{"compound": "ordered In0.5Al0.5P0.5As0.5", "space_group": "Cm", "method": "PBEsol", "volume [Å3/atom]": 24}
{"compound": "ordered BeCd0.5Zn1.5Te3", "space_group": "P3m1", "method": "PET-OMat-S (machine-learned potential)", "volume [Å3/atom]": 28}
{"compound": "Sn2ClF5", "space_group": "I4mm", "method": "SevenNet-0 (machine-learned potential)", "volume [Å3/atom]": 23}
{"compound": "H4NF", "space_group": "P-43m", "method": "HSE06", "volume [Å3/atom]": 6, "expt.": "H4NF (P63mc): volume 10.17 Å³/atom (diffraction)"}